DFT results

LDA predicts that CaMnS3 (space group P63mc) has a net magnetic moment μ of 0.58 μB/atom. PBE+U predicts that Cs2RbNi2F7 (space group I4/mmm) has a net magnetic moment μ of 0.00 μB/atom. r²SCAN gives Cs2KCoF5 (space group P4/mbm) a net magnetic moment μ of 0.33 μB/atom. PBEsol predicts that L12 PdNi3 (space group Pm-3m) has a net magnetic moment μ of 0.60 μB/atom. Experiment gives Ni0.75Pd0.25 (alloy, Fm-3m) a saturation moment per atom of 0.59 μB.